compound & space group & case & observed & theory & remark & result \\
\hline
GdIr3B2 & P6/mmm & - & - & DFT-r2SCAN & the magnetic order is undecided & maximum magnetic moment on an individual atom 7.18 μ_B; magnetisation μ$_{0M}$ 0.00 T; magnitude of the spin polarization at the Fermi level 0.00 %; energy of the lowest non-ferromagnetic order relative to the ferromagnetic state -3 meV per magnetic atom \\
monoclinic YK$_{3}$F$_{6}$ & - & - & - & DD-r2SCANH with spin-orbit coupling & - & calculated E$_{g}$ 12.65 eV \\
SrK$_{2}$P$_{4}$O$_{12}$ & I$\bar{4}$ & - & - & DFT-r2SCAN & - & calculated E$_{g}$ 6.55 eV \\
vacancy-ordered double perovskite Rb2PdBr6 & Fm-3m & - & - & r2SCAN+rVV10 & - & E$_{form}$ -1.15 eV/atom \\
hafnium selenide Hf$_{3}$Se$_{2}$ & I4/mmm & (001) face & - & RPBE & - & RPBE ΔE$_{ads}$(*H) 0.75 eV \\
perovskite AlTi$_{3}$N & - & - & - & r2SCAN, harmonic & - & lowest Γ-point optical phonon frequency (r2SCAN, negative if imaginary) 137 cm^-1; r2SCAN wavenumber of the highest optical mode at Γ excluding the non-analytical term 640 cm^-1; r2SCAN frequency of the softest cell-doubling mode (imaginary shown as negative) -117 cm^-1; r2SCAN most negative phonon frequency (0 if no imaginary modes) -117 cm^-1; highest r2SCAN phonon frequency 640 cm^-1 \\
intermetallic Nb$_{5}$Ru & Cmmm & - & - & DFT-r2SCAN & - & bulk modulus B$_{0}$ 201 GPa \\
MoFe2B4 & Immm & - & volume = 8.47 Å³/atom (diffraction) & DFT-r2SCAN & - & mean atomic volume 8.4 Å³ per atom \\
strontium lanthanum tantalum nitride SrLa$_{2}$Ta$_{2}$N$_{6}$ & I4/mmm & - & - & DFT-r2SCAN & - & net magnetic moment μ 0.00 μB per atom \\
LaScAl4 & R-3m & (01-12) surface & - & r2SCAN+rVV10 & - & surface energy 1.38 J m-2 \\
CdYCaNaF$_{8}$ & I$\bar{4}$m2 & - & - & DFT-r2SCAN & - & crystallographic density D$_{x}$ 4.38 g cm⁻³; formation energy with respect to competing phases 16 meV/atom; atomisation energy per atom 4.96 eV/atom \\
ScGaO3 & P63cm & - & - & DD-r2SCANH with spin-orbit coupling & - & calculated E$_{g}$ 6.01 eV \\
D03 WTa$_{3}$ & Fm$\bar{3}$m & carbon interstitial defect & - & DFT-r2SCAN & - & E$_{b}$ of one added C atom 0.72 eV; effective volume of one added carbon atom 8.0 Å³; net cell magnetic moment change ΔM for one added C atom 0.00 μ_B \\
lithium nickel antimonide LiNiSb$_{2}$ & P$\bar{3}$m1 & - & - & DFT-r2SCAN & - & crystallographic density D$_{x}$ 6.40 g cm⁻³; formation energy with respect to competing phases 6 meV/atom; atomisation energy per atom 3.21 eV/atom; DOS at the Fermi level 0.25 per eV per atom \\
ZnSb$_{4}$N$_{6}$H$_{18}$S$_{7}$ & P$\bar{1}$ & - & - & r2SCAN+D4 & - & G-modulus 9 GPa; tensile modulus 23 GPa \\
cubic double perovskite NbAlSr$_{2}$O$_{6}$ & - & neutral vacant oxygen site, at the O-rich extreme & - & DFT-r2SCAN & - & ΔE$_{f}$ 6.89 eV \\
zinc gold gallium oxide Zn$_{2}$AuGaO$_{4}$ & I$\bar{4}$2m & - & - & DFT-r2SCAN & - & net magnetic moment μ 0.00 μB per atom \\
PdAg2S & Cmcm & compare: mixture & - & BEEF-vdW against the same mixture relaxed again & - & ΔE vs. competing-phase mixture (BEEF-vdW) 35 meV/atom \\
DyIr2Si2 & I4/mmm & - & - & DFT-r2SCAN & - & Wulff shape elongation 1; particle flatness (Wulff model) 1.275; proportion of the equilibrium particle surface occupied by the dominant facet type 38 %; weighted surface energy of the Wulff shape 1.97 J m-2; 5 nm particle formation energy -0.932 eV/atom; particle sphericity from the Wulff construction 0.95 \\
sodium gallium oxide NaGaO$_{2}$ & Pbca & - & - & DFT-r2SCAN & - & G-modulus 35 GPa; tensile modulus 92 GPa \\
barium cobalt rhodium oxide Ba$_{16}$Co$_{15}$RhO$_{48}$ & P$\bar{1}$ & - & - & r2SCAN+U & - & G-modulus 28 GPa; tensile modulus 76 GPa \\
intermetallic La$_{3}$Pd$_{4}$In$_{7}$(010) surface & C2/m & - & - & r2SCAN+rVV10 & - & work function φ 3.98 eV \\
CdSb$_{2}$O$_{6}$(100) surface & P4$_{2}$/mnm & - & - & DFT-r2SCAN & - & ionisation energy 8.29 eV \\
intermetallic Cu$_{4}$AgZn$_{5}$(110) surface & P4/mmm & - & - & DFT-r2SCAN & - & work function φ 4.73 eV \\